DFT results

When Pb3SnRu2O9 (P4/mmm) (+1% biaxial strain in the (110) plane) is calculated with DFT-PBEsol, the maximum site-projected spin moment is 1.236 μB, the energy difference ΔE with respect to the unstrained lattice is 2.122 meV atom⁻¹ and the average in-plane normal stress (+ tensile, − compressive) is 2.744 GPa.
We ran DFT-PBE on Li8HfO6 (R-3) and found that its calculated lowest direct bandgap is 5.793 eV.
We ran DFT-PBEsol on ordered Sn$_{0.5}$Ge$_{0.5}$Pb$_3$ (Amm2) and found that its crystal density is 10.08 g/cm3, its avg. NN distance r$_{NN}$ is 3.084 angstrom, its a-axis length is 5.061 angstrom, its b-axis lattice constant is 13.46 angstrom, its cell parameter along the c axis is 6.937 angstrom and its mean Pb-site bond distance (CN = 4) is 3.245 angstrom.
We ran DFT-PBE on ordered FeS$_{0.5}$Se$_{0.5}$ (P2$_1$/m) (uniaxial strain ε = -3% along [100]) and found that its longest Fe bond length in the first coordination shell is 2.728 angstrom and its ⟨ε$_⊥$⟩ is 1.114 %.
When Y3Si6N11 (P4bm) (+1% biaxial strain in the (001) plane, other dimensions held) is calculated with DFT-PBEsol, the calculated lowest direct bandgap is 3.044 eV.
We ran WC on CsCl-type SiRu and found that its electronic DOS in a window of about ±0.2 eV centered on the Fermi energy is 0.148 states/eV per atom.
When 2H-aluminum nitride (under biaxial strain of -0.8% in the (0001) plane) is calculated with AM05, the energy difference ΔE with respect to the unstrained lattice is 1.940 meV atom⁻¹ and the average in-plane normal stress (+ tensile, − compressive) is -3.753 GPa.
When MgCuP (Pnma) (under biaxial strain of +2% in the (100) plane) is calculated with SevenNet-l3i5 (machine-learned potential), the lowest ω$_{opt}$(Γ) (< 0 if imaginary) is 62.11 cm-1.
When ordered SrZr$_{0.5}$Hf$_{0.5}$O$_3$ (I4/m) is calculated with HSE06@PBE, the calculated lowest direct bandgap is 5.849 eV.
We ran DFT-PBEsol on La2ZnZrO6 (R-3) and found that its electron band mass is 1.82 mₑ.
We ran DFT-PBEsol on ordered Zr$_{0.5}$Ti$_{0.5}$O$_2$ (P$\bar{4}$m2) (at 8 gigapascals) and found that its volume is 10.0 Å3/atom.
When Ga2Al2AsSb3 (R3m) is calculated with DFT (LDA), the calculated energy gap is 0.15 eV.
When Li2TaNbO6 (P4/m) is calculated with DFT-PBE (remark: doubtful: it includes the strain energy of another functional's geometry), the formation energy per atom is -2.57 eV per atom.
When CuBiSeCl$_2$ (Cmcm) (under biaxial strain of +2.4% in the (001) plane) is calculated with r2SCAN+D3(BJ), the volume is 23.4 Å3/atom.
When TiGeSi (Fdd2) (at 1.5 gigapascals) is calculated with DFT (LDA), the electronic DOS in a window of about ±0.2 eV centered on the Fermi energy is 0.374 states/eV per atom.
We ran PBE+D3(BJ) on ordered In$_{0.5}$Ga$_{0.5}$Se (P$\bar{6}$m2) and found that its elastic stiffness c33 is 38.75 GPa and its elastic stiffness c44 is 8.95 GPa.
We ran DFT-PBEsol on FeTe (Cmcm) (remark: not the ground state) and found that its magnetic moment is 0.00 μB/atom.
We ran SevenNet-l3i5 (machine-learned potential) on ordered In$_{0.5}$GaAl$_{0.5}$O$_3$ (Cm) and found that its lowest ω$_{opt}$(Γ) (< 0 if imaginary) is 69.70 cm-1.
We ran DFT-PBE on SnHgS2 (P4/mmm) (remark: doubtful: it includes the strain energy of another functional's geometry) and found that its formation energy per atom is -0.22 eV per atom.
When NbSiC$_2$ (P3m1) is calculated with SevenNet-0 (machine-learned potential), the bulk elastic modulus is 191 GPa.
We ran DFT-r2SCAN on AgInAu$_2$Sn (P3m1) (at 6 gigapascals) and found that its electronic DOS in a window of about ±0.2 eV centered on the Fermi energy is 0.285 states/eV per atom.
We ran DFT-HSE06 on Cd2SSe (R3m) and found that its calculated lowest direct bandgap is 1.708 eV.
We ran DFT-r2SCAN on InGaAlSb$_3$ (P3m1) and found that its θ$_D$ from elastic constants is 250.1 K.
When Ba$_2$TaSnO$_6$ (P4/mmm) (+2.4% biaxial (100) strain at constant perpendicular cell length) is calculated with DFT-PBEsol, the electronic DOS in a window of about ±0.2 eV centered on the Fermi energy is 0.091 states/eV per atom, the energy difference ΔE with respect to the unstrained lattice is 15.85 meV atom⁻¹ and the average in-plane normal stress (+ tensile, − compressive) is 6.963 GPa.
When cadmium chloride (R$\bar{3}$m) is calculated with PBE+D3, the volume is 25.4 Å3/atom. In the lab, it shows a volume of 24.94 Å³/atom (diffraction).
When Cd$_5$HgS$_3$Se$_3$ (P3m1) is calculated with DFT-PBEsol, the formation energy per atom is -0.53 eV per atom.
When zinc-blende aluminum arsenide (under biaxial strain of +0.5% in the (001) plane) is calculated with HSE06@PBE, the calculated lowest direct bandgap is 2.460 eV. Experiment gives unstrained AlAs (zinc blende, F-43m) a smallest direct gap of 2.9 eV (photoresponse of surface barrier contact).
When a nanosheet of tantalum disulfide is calculated with DFT-PBE, the E$_{vac}$ − E$_F$ is 5.13 eV.
When PtGe$_3$Se$_3$Te (P4/mmm) (uniaxial strain ε = -2% along [110]) is calculated with DFT-PBEsol (remark: doubtful), the electronic DOS in a window of about ±0.2 eV centered on the Fermi energy is 0.251 states/eV per atom.
When BaScSiH (P$\bar{6}$m2) is calculated with PET-OMat-S (machine-learned potential), the formation energy per atom is -0.44 eV per atom.
We ran DFT-PBE on Ba$_2$CdB$_6$O$_{12}$ (R$\bar{3}$) (strained +4.5% in shear between [1$\bar{1}$00] and [0001]) and found that its energy difference ΔE with respect to the unstrained lattice is 0.869 meV atom⁻¹ and its shear stress τ is 0.455 GPa.
We ran r2SCAN+rVV10 on rock-salt chromium nitride (Fm$\bar{3}$m) (remark: not the ground state; doubtful) and found that its longitudinal acoustic velocity (polycrystalline average) is 9.199 km/s, its polycrystalline shear wave velocity is 5.602 km/s and its θ$_D$ from elastic constants is 882.8 K.